Compound  Symmetry  System  Method  Remark  Electron affinity χ [eV]  measured
Sc2InN3  I4/mmm  (110) surface, 6.7 Å film  r2SCAN  -  2.4  -
SnSi2Ge3  P3m1  (11-20) surface, 8.1 Å film, hydrogen-capped  r2SCAN  -  3.3  -
zinc-blende GaSb  F-43m  (110) surface, 13.2 Å film  PBE  -  4.1  electron affinity 4.06 eV (single crystal, (110) face, photoelectric threshold minus gap)
hexagonal diamond tin  P63/mmc, hexagonal  (0001)-oriented surface, 3.8 Å film, hydrogen-capped  rSCAN  -  4.1  -
c-silicon  -  (001)-oriented surface, 14.9 Å film, hydrogen-capped  PBE  -  3.8  -
Ga3AsSb2  P3m1, trigonal  (11-20)-oriented surface, 4.3 Å film  PBE  -  3.9  -
fluorite SrF2  Fm-3m  (110) surface, 8.0 Å film  PBEsol  -  0.9  -
Mg4SiGe  P4/mmm  (101) surface, 3.6 Å film  HSE03  -  2.5  -
MgZnO2  P3m1, trigonal  (11-20)-oriented surface, 9.9 Å film  r2SCAN+rVV10  -  3.5  -
2H delafossite silver cobalt oxide  -  (11-20)-oriented surface, 5.8 Å film  r2SCAN  -  4.4  -
In2PAs  R3m, rhombohedral  (11-20)-oriented surface, 6.4 Å film  PBE  -  4.4  -
InS (indium monosulfide)  -  two-dimensional structure  HSE06  -  4.2  -
rutile-type calcium bromide  -  (001)-oriented surface, 4.4 Å film  PBEsol+D3  -  2.6  -
alpha-tin monoxide  P4/nmm, tetragonal  two-dimensional structure, 1 layer  LDA  -  2.5  SnO (P4/nmm): electron affinity 3.8 eV (printed film about 4 nm thick, UPS)
SnSSe  P63mc, hexagonal  two-dimensional structure, 4 layers  MS2  doubtful  6.0  -
GeSi2N4  P21/m  (010) surface, 7.4 Å film  PBE  -  5.0  -
β-copper(I) chloride  -  (10-10)-oriented surface, 6.4 Å film  PBEsol  -  3.7  -
ScInN2  R-3m, rhombohedral  (11-20)-oriented surface, 9.9 Å film  HSEsol  -  3.6  -
ZrGeO4 (zirconium germanate)  Cmmm, orthorhombic  (100)-oriented surface, 13.1 Å film  SCAN  -  6.6  -
Sc4InN5  I4/m, tetragonal  (001)-oriented surface, 6.8 Å film  rev-vdW-DF2  -  3.0  -
PbO (lead(II) oxide)  Pmn21, orthorhombic  two-dimensional structure, 4 layers  r2SCAN+D3(BJ)  -  2.6  -
GaAlN2  Pmn21, orthorhombic  (100)-oriented surface, 7.9 Å film  LDA  -  3.8  -
CuPt-type InGaP2  -  (11-20)-oriented surface, 4.0 Å film  HSE06@PBE  -  3.4  -
CdI2-type tin diselenide  -  two-dimensional structure, 3 layers  r2SCAN+rVV10  -  5.3  SnSe2 (P-3m1): electron affinity 5.18 eV (n-type)
bulk Janus 3R-MoSSe  -  two-dimensional structure, 2 layers  r2SCAN  doubtful  5.0  -
NaNO2  Imm2  (110) surface, 9.1 Å film  r2SCAN  -  3.1  -
cesium tin(IV) iodide double perovskite  -  (111)-oriented surface, 6.7 Å film  PBEsol  -  5.1  -
Zn2AsBr  -  two-dimensional structure  PBE  doubtful  4.1  -
double perovskite Ba2ZnMoO6  -  (110)-oriented surface, 11.6 Å film  PBE  -  3.5  -
γ-indium monoselenide  R3m, rhombohedral  two-dimensional structure, 3 layers  r2SCAN+D3(BJ)  -  4.6  InSe (layered, R3m): electron affinity 4.45 eV (few layers)
Pb2TeSe  Pmc21, orthorhombic  (110)-oriented surface, 6.4 Å film  LDA  -  3.8  -
LiBiI4  Imma, orthorhombic  (110)-oriented surface, 9.4 Å film  PBEsol  -  4.3  -